First-principles data

Ni8In2Se in P4/mmm; LDA; density: 9.621 g/cm³; mean distance to the nearest neighbour: 2.440 Å; lattice constant a: 3.659 Å; lattice constant c: 10.03 Å; mean distance from the Ni site to its first shell of neighbours: 2.564 Å
SrZnH2F2 in Cmmm; PBEsol; density: 3.716 g/cm³; mean distance to the nearest neighbour: 2.062 Å; lattice constant a: 7.152 Å; lattice constant b: 7.428 Å; lattice constant c: 3.247 Å; mean distance from the Sr site to its 6 nearest neighbours: 2.367 Å
Si3N2P2 in P21/m; PBEsol; density: 2.896 g/cm³; mean distance to the nearest neighbour: 1.888 Å; lattice constant a: 7.474 Å; lattice constant b: 3.473 Å; lattice constant c: 8.322 Å; β of the conventional cell: 112.3 °
SnSi3 in R3; PBEsol; density: 3.652 g/cm³; mean distance to the nearest neighbour: 2.415 Å; lattice constant a: 6.946 Å; lattice constant c: 19.88 Å; mean distance from the Sn site to its 4 nearest neighbours: 2.594 Å
InAc3 in P63/mmc; r2SCAN; density: 8.561 g/cm³; mean distance to the nearest neighbour: 3.628 Å; lattice constant a: 7.749 Å; lattice constant c: 5.937 Å; mean distance from the In site to its 12 nearest neighbours: 3.755 Å
TiSSe in P3m1; PBE+D3(BJ); density: 4.543 g/cm³; mean distance to the nearest neighbour: 2.450 Å; lattice constant a: 3.416 Å; lattice constant c: 5.745 Å; mean distance from the Ti site to its 6 nearest neighbours: 2.476 Å
MnRu2NiAl4 in Cmmm; PBEsol; density: 6.888 g/cm³; mean distance to the nearest neighbour: 2.528 Å; lattice constant a: 5.851 Å; lattice constant b: 11.72 Å; lattice constant c: 5.955 Å; mean distance from the Ru site to its 8 nearest neighbours: 2.546 Å
TaMoS4 in P-6m2; PBE+D3(BJ); density: 6.218 g/cm³; mean distance to the nearest neighbour: 2.433 Å; lattice constant a: 3.227 Å; lattice constant c: 12.00 Å; mean distance from the Ta site to its 6 nearest neighbours: 2.450 Å
RbCuO in I4/mmm; PBEsol; density: 4.263 g/cm³; mean distance to the nearest neighbour: 2.155 Å; lattice constant a: 9.423 Å; lattice constant c: 5.791 Å; mean distance from the Rb site to its 4 nearest neighbours: 2.866 Å; vs experiment: a = 9.541, c = 5.812 Å (diffraction)
Re2SSe2Te in P3m1; PBE+D3(BJ); density: 9.767 g/cm³; mean distance to the nearest neighbour: 2.509 Å; lattice constant a: 3.244 Å; lattice constant c: 12.87 Å; mean distance from the Re site to its 6 nearest neighbours: 2.547 Å
FeMgSrH6 in F-43m; PBEsol; density: 3.515 g/cm³; mean distance to the nearest neighbour: 1.775 Å; lattice constant a: 6.900 Å; mean distance from the Sr site to its 12 nearest neighbours: 2.443 Å
WTa in Cmmm; PBE; density: 17.77 g/cm³; mean distance to the nearest neighbour: 2.791 Å; lattice constant a: 3.241 Å; lattice constant b: 4.628 Å; lattice constant c: 4.544 Å; shortest distance from W to another atom: 2.791 Å